First-principles data

r²SCAN gives cubic IrZrP (#216) a volume per atom of 18.1 Å³/atom. r²SCAN gives Ba2AuAgAs2 (Amm2) a volume per atom of 27.7 Å³/atom. vdW-DF3-opt2 predicts that rhombohedral AuAg3S2 (#155) has a volume per atom of 23.4 Å³/atom. Measurements on AuAg3S2 (P4132) find a volume of 19.13 Å³/atom (diffraction). PET-MAD-S 1.6+D3(BJ) (machine-learned potential) predicts that rhombohedral YRb2CsI6 (#146) has an E_form of -1.92 eV per atom. SevenNet-l3i5 (machine-learned potential) predicts that HfZrGe2O8 (Cm) (at 20 GPa) has a volume per atom of 11.5 Å³/atom. PBEsol gives marcasite iron disulphide a bulk modulus B_0 of 174 GPa. Measurements on it find a bulk modulus of 146.5 GPa (powder, high-pressure X-ray diffraction). PBEsol gives D019 SnNi3 (+0.8% (10-10) biaxial strain) a volume per atom of 12.5 Å³/atom. In the lab, unstrained SnNi3 (P63/mmc) shows a volume of 12.89 Å³/atom (diffraction). HSE06 predicts that beta-cristobalite-type germanium oxide (#122) (+2.4% axial strain along [001] at fixed cross-section) has an average nearest-neighbour interatomic distance of 1.739 Å, a distance from oxygen to the closest atom in its first coordination shell of 1.739 Å and a maximum distance from O to its first-shell neighbors of 1.739 Å.